Crystal  Space group  System  lab value  Method  Average volume per atom [Å³ per atom]
TlCuS  P4/nmm  -  -  rVV10  21.6
CsTlO2  R-3m  -  -  r²SCAN+D4  18.2
PbSnSeS  Pmm2  -  -  DFT (PBEsol)  26.1
alpha-quartz silica  P3₂21  -  volume = 13.03 Å³/atom (diffraction)  SCAN+rVV10  12.3
BeZn₃S₄  R3m  +1.6% strain applied along the [11̄00] axis  -  DFT (r2SCAN)  18.4
Ti₂Ge  P6̄2m  -  -  r²SCAN+SOC  16.2
BaCa₂O₃  Immm  -  -  MACE-MPA-0 (machine-learned potential)  17.5
Pd₇Fe  Fm3̄m  -  -  DFT (r2SCAN)  14.7
NaLi₂AcP₂  P3̄m1  -1.5% isotropic strain within the (0001) plane  -  DFT-LDA  18.8
lutetium oxyselenide  P3̄m1  -  -  TM  16.3
LiCuAl₂Se₄  I4̄  -  -  PET-MAD-S 1.6+D3(BJ) (machine-learned potential)  21.9
Hf2GaBi3  P-4m2  -  -  DFT (PBEsol)  23.5